Computed values

trigonal Al4Se3S (P3m1), uniaxial strain ε = +1% along [11-20] by DFT-HSE06 -> theoretical minimum direct band gap 3.002 eV
monoclinic SbBr3 (C2/m), uniaxial strain ε = -2.4% along [100] by PBE+D3(BJ) -> theoretical minimum direct band gap 2.163 eV
cubic LiI, -3% isotropic strain within the (001) plane by GW (G0W0@PBE) -> theoretical minimum direct band gap 6.220 eV; vs experiment: unstrained LiI (rock salt, Fm-3m): band gap 6.1 eV (mostly low-temperature values)
rhombohedral BaSrO2 (R-3m), +2.25% shear, axes [0001] and [11-20] by LAK -> theoretical minimum direct band gap 2.861 eV
paraelectric LiNbO3 (R-3c) by HSE06@PBE -> theoretical minimum direct band gap 4.536 eV; vs experiment: LiNbO3 (R3c): smallest direct gap 3.9 eV (single crystal, 298 K, direct transition)
ZnCd3O4 (P-43m) by DFT-HSE06 -> theoretical minimum direct band gap 1.214 eV; vs experiment: ZnCd3O4 (alloy, Fm-3m): optical gap 2.8 eV
tetragonal Pb3STe2 (I4/mmm), uniaxial strain ε = -1.2% along [001] by HSE06@PBE -> theoretical minimum direct band gap 0.452 eV
beta-GaSe, +1% isotropic strain within the (0001) plane by HSE06@PBE -> theoretical minimum direct band gap 1.333 eV; vs experiment: unstrained GaSe (P63/mmc): smallest direct gap 1.97 eV (powder, diffuse reflectance)
orthorhombic Ta2O5 (Cmmm), +1% isotropic strain within the (100) plane by DFT-PBE -> theoretical minimum direct band gap 2.817 eV; vs experiment: unstrained Ta2O5 (Amm2): band gap 4.0 eV (powder, diffuse reflectance)
tetragonal TiGeO4 (P-42_1m) by HSEsol -> theoretical minimum direct band gap 3.126 eV
rutile GeO2, +0.8% isotropic strain within the (001) plane by HSE06@PBE -> theoretical minimum direct band gap 3.809 eV; vs experiment: unstrained GeO2 (rutile, P42/mnm): band gap 4.68 eV (10 K, optical absorption)
tetragonal BaCaW2O8 (I-4), P = 5 GPa by DFT-r2SCAN -> theoretical minimum direct band gap 4.761 eV
cubic Cs2NaAlCl6 (Fm-3m), -2% isotropic strain within the (001) plane by PBE0@PBE -> theoretical minimum direct band gap 6.380 eV
monoclinic SnSi4Ge5 (Cm) by DFT-PBEsol -> theoretical minimum direct band gap 0.529 eV
hexagonal InGaO3 (P63/mmc), +1% biaxial strain in the (0001) plane by HSE06@PBE -> theoretical minimum direct band gap 3.283 eV; vs experiment: unstrained InGaO3 (β-Ga2O3 type, C2/m): band gap 3.3 eV (approximate)
rhombohedral CaBa3O8 (R-3) by HSE06@PBE -> theoretical minimum direct band gap 4.602 eV
zincblende AlN by DFT-HSE06 -> theoretical minimum direct band gap 5.499 eV; vs experiment: AlN (F-43m): smallest direct gap 5.93 eV (film, spectroscopic ellipsometry)
rhombohedral GaAl3O6 (R3), +2.4% isotropic strain within the (0001) plane by DFT-PBEsol -> theoretical minimum direct band gap 3.910 eV; vs experiment: GaAl3O6 (alloy, R-3c): band gap 7.88 eV (film, XPS energy-loss onset)
PbFCl-type BaFCl, uniaxially strained by +1% along [110], zero transverse strain by HSE06@PBE -> theoretical minimum direct band gap 6.880 eV
orthorhombic BaPbTi2O6 (Amm2) by GW (G0W0@PBE) -> theoretical minimum direct band gap 4.143 eV
monoclinic ZrSi5N8 (Pm), +1.5% isotropic strain within the (010) plane by HSE06@PBE -> theoretical minimum direct band gap 3.749 eV
cubic TaAgO3 (Fd-3m), lattice parameters set to RuAgO3 values by DFT-PBE -> theoretical minimum direct band gap 1.157 eV
tetragonal SnGeSi14 (P-42m), uniaxial strain ε = -3% along [100] by DFT-PBE -> theoretical minimum direct band gap 0.148 eV
Hf2TiSnS8, two-dimensional crystal, in-plane uniaxial ε = +1%, ⊥ shortest lattice translation by DFT-PBEsol -> theoretical minimum direct band gap 0.874 eV